Calculated properties

crystal, space group, case, method, remark, result, measured
Mn3Co3Pt2, P-4m2, -0.5% uniaxial strain along [001], PET-OMat-S (machine-learned potential), -, volume 12.6 Å³ per atom, -
orthorhombic hafnium oxide, Pca2₁, -, PBE, -, volume 11.3 Å³ per atom, HfO2 (P21/c): volume 11.53 Å³/atom (diffraction)
zinc-blende lead telluride, -, -, HSE06, -, computed band gap 1.03 eV, "PbTe (NaCl type, Fm-3m): band gap 0.29 eV (at L)"
orthorhombic TiMo₃S₄Se₄, Pmm2, -, rev-vdW-DF2, "doubtful: the average over energy may be far from the value at the Fermi level itself, and can even change the other way", density of states within about 0.4 eV of the Fermi level 0.360 states/eV per atom, -
monoclinic Ag₂CoSn, Pm, -, SevenNet-0 (machine-learned potential), doubtful: it relaxed to a cell whose proportions differ from the given one's by over 8%, formation energy 0.14 eV per atom, -
alpha-SnO, P4/nmm, started as Cmce (form 2), r2SCAN+rVV10, -, density 6.518 g/cm³; mean distance to the nearest neighbour 2.222 Å; lattice constant a 3.799 Å; lattice constant c 4.754 Å; shortest distance from Sn to another atom 2.222 Å, "density 6.45 g/cm³ (given as specific gravity), a = 3.8, c = 4.82 Å (B10 or B11 type)"
cubic Y₄Bi₃Sb, Pm-3m, strained +3% in shear between [110] and [001], LDA, doubtful, energy relative to the unstrained cell 0.712 meV/atom, -
Ga2Al3Sb5, R3m, -, LDA, -, lattice constant a 4.316 Å; lattice constant c 52.82 Å; density 4.848 g/cm³; mean distance to the nearest neighbour 2.637 Å, -